Calculated properties

When FeMoO4 (Cmcm) is calculated with r2SCAN, the calculated density is 4.482 g/cm³, the average nearest-neighbor distance is 1.812 Å, the a-axis lattice constant is 5.781 Å, the b-axis length is 8.543 Å, the c is 6.474 Å and the average distance from the Fe site to its 4 nearest neighbors is 2.077 Å. Experimentally, FeMoO4 (β (MnMoO4 type, monoclinic), C2/m) has a density of 4.368 g/cm³ (X-ray density).

We ran HSE06 on Pb2YNbO6 (C2/m) (+2.4% biaxial strain in the (001) plane) and found that its calculated minimum direct band gap is 3.251 eV, its ΔE vs. the undeformed cell is 9.793 meV atom⁻¹ and its mean in-plane stress σ∥ (positive = tensile) is 4.552 GPa.

When HfMnIr₂Co₂Ga₂ (P-4m2) is calculated with PBEsol, the cell volume per atom is 13.5 A^3/atom.

When TaNb₂VN₄ (Pmm2) (at 3 GPa) is calculated with LAK, the cell volume per atom is 10.5 A^3/atom.

We ran PBEsol on InSc₂Al₄N₇ (R3m) (+2% biaxial strain in the (0001) plane) and found that its mh* (harmonic average over directions) is 0.722 m₀, its ΔE vs. the undeformed cell is 10.07 meV atom⁻¹ and its mean in-plane stress σ∥ (positive = tensile) is 6.560 GPa.

We ran SevenNet-0 (machine-learned potential) on ordered In₀.₆₂₅Ga₀.₃₇₅Sb (C2/m) and found that its shear modulus (VRH average) is 17.27 GPa, its E_VRH is 46.07 GPa, its Voigt-Reuss-Hill Poisson ratio ν_VRH is 0.334, its polycrystalline longitudinal elastic wave velocity vl is 3.217 km/s, its transverse sound velocity vt of the polycrystalline aggregate is 1.606 km/s and its Debye temperature (elastic) is 178.3 K.

We ran r2SCAN on UCoAl4 (P-62m) (remark: doubtful) and found that its cell volume per atom is 16.5 A^3/atom. Experiment gives UCoAl4 (P-62m) a volume of 16.61 Å³/atom (293 K, diffraction).

When CoNi₃Sn₂ (P-3m1) (-3.6% biaxial strain in the (0001) plane) is calculated with r2SCAN, the mean density of states in a window of roughly ±0.2 eV centred on EF is 0.628 states/eV per atom, the ΔE vs. the undeformed cell is 47.25 meV atom⁻¹ and the mean in-plane stress σ∥ (positive = tensile) is -15.81 GPa.

We ran GFN1-xTB (tight binding) on Ti₆C₃N₂ (C2/m) (-2% biaxial strain in the (010) plane) and found that its ΔE vs. the undeformed cell is 9.499 meV atom⁻¹ and its mean in-plane stress σ∥ (positive = tensile) is -8.011 GPa.

We ran vdW-DF-cx on PbHfN₂ (P4/nmm) and found that its calculated minimum direct band gap is 0.651 eV.

We ran vdW-DF3-opt1 on ditantalum silicide (I4/mcm) (+1.6% uniaxial strain along [110]) and found that its cell volume per atom is 16.1 A^3/atom.

When W₂MoVTe₈ (P3m1) (-1.5% biaxial strain in the (0001) plane) is calculated with MS0, the largest local spin magnetic moment μ_spin is 1.107 Bohr magnetons.

We ran rVV10 on thiourea (P2₁/c) (at 8 GPa) and found that its cell volume per atom is 9.0 A^3/atom. In the lab, CH4N2S (P21/c) at ambient pressure shows a volume of 11.88 Å³/atom (diffraction).

We ran r2SCAN+D3(BJ) on C₁₂H₁₂S₄ (P2₁/c) (at 1 GPa) and found that its longest S–neighbour distance in the first coordination sphere is 1.764 Å and its relative volume variation is -5.727 %.

We ran PET-OMat-S (machine-learned potential) on Nb₅CrMn₄ (P4/mmm) (-3% biaxial strain in the (001) plane) and found that its ΔE vs. the undeformed cell is 35.88 meV atom⁻¹ and its mean in-plane stress σ∥ (positive = tensile) is -13.62 GPa.

When Sc4SnTe3 (Pm-3m) (on the lattice of Sc4GeTe3) is calculated with HSE06, the calculated E_gap is 0.00 eV.

When CH₈N₄O₄S (P-1) (at 2 GPa) is calculated with optB88-vdW (remark: doubtful), the mh* (harmonic average over directions) is 7.226 m₀.

We ran PBEsol on ordered Ga₀.₄Al₀.₆P (R3m) (+3.6% uniaxial strain along [11-20]) and found that its cell volume per atom is 20.7 A^3/atom.

When C12H12N2Te2 (P-1) (at 1.5 GPa) is calculated with HSE06+D3, the cell volume per atom is 10.5 A^3/atom. In the lab, C12H12N2Te2 (P-1) at ambient pressure shows a volume of 11.63 Å³/atom (93 K, diffraction).

We ran r2SCAN on Ni₃AlZn₂Ga (C2/m) (-1.6% biaxial strain in the (010) plane) and found that its cell volume per atom is 12.7 A^3/atom.

When Mo2Ir3Co3 (Pm) is calculated with PET-OMat-S (machine-learned potential), the cell volume per atom is 13.2 A^3/atom.

We ran PET-MAD-S 1.6 (machine-learned potential) on Hf₃Ta₂N₅ (C2/m) (+3.6% biaxial strain in the (001) plane, other dimensions held) and found that its ΔE vs. the undeformed cell is 49.38 meV atom⁻¹ and its mean in-plane stress σ∥ (positive = tensile) is 17.96 GPa.

We ran r2SCAN on Ga₄SbN₃ (P6₃mc) and found that its calculated E_gap is 0.00 eV.

We ran PBEsol on hcp tantalum metal (P6₃/mmc) and found that its mean density of states in a window of roughly ±0.2 eV centred on EF is 1.287 states/eV per atom and its energy difference ΔE with respect to the Cccm phase is 182.3 meV atom⁻¹.

When PbMgS₂ (P3m1) is calculated with GLLB-SC, the calculated minimum direct band gap is 2.978 eV.

We ran PBEsol on orthorhombic cesium lead tribromide (-1.6% uniaxial strain along [010]) and found that its median optical transition energy is 5.731 eV, its ΔE vs. the undeformed cell is 0.587 meV atom⁻¹ and its axial stress under uniaxial loading (tensile positive) is -0.305 GPa.

We ran PBEsol on Lu₂Zr₂S₇ (Fd-3m) (remark: doubtful: the gap is so narrow that the bands may be inverted) and found that its mh* (harmonic average over directions) is 0.243 m₀.

We ran PET-MAD-S 1.6 (machine-learned potential) on Sr₃Mg₂Ag₂Bi₄ (P-3m1) and found that its lowest optical phonon frequency at Γ (imaginary shown as negative) is 21.95 cm^-1.

When Cs2GeI4 (I4/mmm) is calculated with r2SCAN, the mh* (harmonic average over directions) is 0.139 m₀, the shear modulus (VRH average) is 6.22 GPa, the E_VRH is 16.22 GPa, the elastic stiffness coefficient c11 is 32.68 GPa and the elastic stiffness coefficient c12 is 5.26 GPa.

When Fe₂Pt₃Ni₂ (I4mm) is calculated with PET-OMat-S (machine-learned potential), the lowest optical phonon frequency at Γ (imaginary shown as negative) is 57.33 cm^-1.

We ran HSE06+D3 on C7H5NO5 (P-1) (+1.6% biaxial strain in the (100) plane, other dimensions held) and found that its average nearest-neighbor distance is 1.151 Å, its d_min(C–first shell) is 1.079 Å and its longest C–neighbour distance in the first coordination sphere is 1.466 Å.

We ran HSE06+D3(BJ) on C₆H₄BrNO (P2₁) (at 2 GPa) and found that its calculated E_gap is 2.37 eV.